| crystal | space group | system | theory | result | measured |
|---|---|---|---|---|---|
| Sr$_3$PbGa$_2$Ta$_2$O$_{12}$ | R$\bar{3}$, No. 148 | neutral O vacancy (VO), under oxygen-rich conditions | r2SCAN meta-GGA | defect formation enthalpy ΔH$_f$ 5.69 eV | - |
| KLa3SnTe3 | P21/m | (001) surface | r2SCAN+rVV10 | surface energy σ 0.47 J m-2 | - |
| Cu$_{16}$PdB$_{16}$Se$_{15}$S$_{16}$ | P1, No. 1 | - | r2SCANh | formation energy per atom -0.32 eV per atom | - |
| CsGaSe$_2$-mC64 | - | - | HSE06 hybrid DFT | computed electronic band gap 2.98 eV | - |
| yttrium nickel silicide YNi$_4$Si | Cmmm, No. 65 | (130) facet, nonmagnetic calculation | r2SCAN meta-GGA | WF 4.25 eV | - |
| silicon dioxide | R$\bar{3}$c, No. 167 | - | r2SCAN meta-GGA | average volume per atom 10.5 Å³ per atom | SiO2 (P3221): volume 12.54 Å³/atom (diffraction) |
| Zr$_{30}$In$_5$CBi$_{18}$ (0001) | R$\bar{3}$m, No. 166 | - | r2SCAN meta-GGA | surface energy σ 1.10 J m-2 | - |
| lanthanum rhenium oxide La$_2$Re$_2$O | Fd$\bar{3}$m, No. 227 | - | r2SCAN meta-GGA | density 11.37 g/cm3; energy relative to competing phases 179 meV/atom; cohesion energy 6.21 eV per atom; density of states at the Fermi energy 0.83 per eV per atom | - |
| SrCuSbS$_3$ | Pmn2$_1$, No. 31 | - | r2SCAN+rVV10 | average volume per atom 22.9 Å³ per atom | - |
| AlSbO4 | Pna21 | gap: G0W0, wavelength: 589, thickness: 500 | r2SCAN+rVV10 | computed E$_P$ at the smallest direct gap 1.15 eV | - |
| ordered Zr$_{0.8}$Ti$_{0.2}$N | I4/m, No. 87 | Cu at infinite dilution | r2SCAN meta-GGA | Cu solution enthalpy 0.66 eV; enthalpy of solution of Cu at saturation 0.66 eV; V(cell with one Cu solute) − V(pristine cell) 2.4 Å³; change in heat of solution ΔH$_{sol}$ on going from the elemental reference to saturation 0.00 eV | - |
| sodium molybdenum selenide Na$_2$Mo$_3$Se$_4$ | P$\bar{1}$, No. 2 | - | r2SCAN meta-GGA | average volume per atom 20.8 Å³ per atom | - |
| CdAl2Te4 | Pc | - | r2SCAN+rVV10 | formation energy per atom -0.55 eV per atom | - |
| Pd$_2$RhTe$_2$Se (103) | Pnma, No. 62 | - | GGA-PBEsol | surface energy σ 0.61 J m-2 | - |
| mercury molybdenum telluride HgMo$_2$Te$_4$ | P$\bar{3}$m1, No. 164 | - | r2SCAN+rVV10 | incompressibility 36 GPa | - |
| KLaCu$_2$Sb$_2$S$_6$ | Pmn2$_1$, No. 31 | - | r2SCAN+rVV10 | incompressibility 36 GPa | - |
| boron monoselenide | P6$_3$/mmc, No. 194 | - | vdW-DF-cx | magnetization M 0.00 μB/atom | - |
| vanadium sulfide V$_5$S$_6$ | C2/m, No. 12 | - | r2SCAN meta-GGA | incompressibility 90 GPa | - |
| CuSc5S8 | F-43m | - | r2SCAN meta-GGA | average volume per atom 21.1 Å³ per atom | - |
| LiAl5O2N4 | Pmc21 | - | r2SCAN meta-GGA | density 3.10 g/cm3; energy relative to competing phases 12 meV/atom; cohesion energy 5.76 eV per atom | - |
| scandium hafnium tungsten carbide Sc$_6$Hf$_2$WC$_8$ | Cm, No. 8 | - | r2SCAN meta-GGA | formation energy per atom -0.70 eV per atom | - |
| Cd$_7$Zn$_{24}$AlPTe$_{31}$ | Cm, No. 8 | - | HSEsol | magnetization M 0.00 μB/atom | - |
| half-Heusler HfPtPb | F$\bar{4}$3m, No. 216 | - | HSE06 hybrid DFT | computed E$_g$ (direct) 1.47 eV; computed SOC-corrected band gap 0.92 eV | - |
| magnesium hexafluorozirconate | P312, No. 149 | - | r2SCAN+U, scaled to measurement | E$_{em}$(Mn²⁺) from r²SCAN+U 2.11 eV | - |